DFT results

1. Hg3Fe5Ge2 (space group Cmcm, orthorhombic): GGA-PBE lattice constant a 4.110 Å, lattice constant b 12.32 Å, lattice constant c 12.73 Å
2. Ti4C3N (space group R-3m, rhombohedral), -0.75% biaxial strain in the (0001) plane: GGA-PBE lattice constant a 3.027 Å, lattice constant c 29.96 Å, density 5.059 g/cm³, mean distance to the nearest neighbour 2.131 Å, shortest distance from Ti to its first shell of neighbours 2.116 Å, longest distance from Ti to its first shell of neighbours 2.174 Å
3. Pt (space group Fm-3m): GGA-PBE lattice constant a 3.968 Å, density 20.73 g/cm³, mean distance to the nearest neighbour 2.806 Å; vs measured: a = 3.916 Å (fcc, 293 K), density = 21.45 g/cm³ (native platinum)
4. CsCl-type AuLu, -3% biaxial strain in the (111) plane: r²SCAN lattice constant a 3.479 Å, density 14.70 g/cm³, mean distance to the nearest neighbour 2.969 Å, shortest distance from Au to its first shell of neighbours 2.969 Å, longest distance from Au to its first shell of neighbours 3.141 Å, strain normal to the (111) plane 3.384 %; vs measured: unstrained AuLu (Pm-3m): a = 3.495 Å (diffraction)
5. ordered CsSnBr1.5I1.5 (space group Pmmm, orthorhombic), -1.5% biaxial strain in the (001) plane: GGA-PBE lattice constant a 5.798 Å, lattice constant b 6.055 Å, lattice constant c 12.70 Å, density 4.184 g/cm³, mean distance to the nearest neighbour 3.236 Å, shortest distance from Cs to its first shell of neighbours 4.193 Å
6. ScAgTe2 (space group P-4m2, tetragonal), at 1 GPa: GGA-PBE lattice constant a 4.601 Å, lattice constant c 6.365 Å, density 5.028 g/cm³, mean distance to the nearest neighbour 2.796 Å, mean distance from the Sc site to its 4 nearest neighbours 2.795 Å
7. NbLiO3 (space group C2/m, monoclinic), -0.8% uniaxial strain along [010]: GGA-PBEsol lattice constant a 5.042 Å, lattice constant b 9.547 Å, lattice constant c 5.049 Å, density 4.135 g/cm³, mean distance to the nearest neighbour 1.970 Å, shortest distance from Li to its first shell of neighbours 2.037 Å; vs measured: unstrained NbLiO3 (R3c): density = 4.65 g/cm³ (single crystal, 298 K)
8. IrCdSr3O6 (space group R-3c, rhombohedral): DFT-LDA lattice constant a 9.409 Å, lattice constant c 11.58 Å, density 7.446 g/cm³, mean distance to the nearest neighbour 2.160 Å, shortest distance from O to its first shell of neighbours 2.002 Å, longest distance from O to its first shell of neighbours 2.002 Å; vs measured: a = 9.657 Å (powder)
9. HfSSe, sheet, -1.6% uniaxial strain along a shortest lattice vector: DFT-LDA lattice constant a 3.561 Å, lattice constant b 6.273 Å, mean distance to the nearest neighbour 2.538 Å, height between the outermost atoms 3.206 Å, shortest distance from Se to its first shell of neighbours 2.634 Å, longest distance from Se to its first shell of neighbours 2.638 Å
10. Nb2Ti5C3N4 (space group R3m, rhombohedral), at 8 GPa: GGA-PBE lattice constant a 3.032 Å, lattice constant c 52.31 Å, density 6.188 g/cm³, mean distance to the nearest neighbour 2.133 Å, shortest distance from N to its first shell of neighbours 2.092 Å, longest distance from N to its first shell of neighbours 2.217 Å
11. L10 ZnPt (space group P4/mmm, tetragonal), +0.5% biaxial strain in the (001) plane: GGA-PBE lattice constant a 2.893 Å, lattice constant c 3.487 Å, density 14.82 g/cm³, mean distance to the nearest neighbour 2.688 Å, shortest distance from Pt to its first shell of neighbours 2.688 Å, longest distance from Pt to its first shell of neighbours 2.893 Å; vs measured: unstrained ZnPt (P4/mmm): a = 2.864, c = 3.51 Å (diffraction)
12. Y5Si3C (space group P63/mcm): GGA-PBE lattice constant a 8.463 Å, lattice constant c 6.414 Å, density 4.514 g/cm³, mean distance to the nearest neighbour 2.774 Å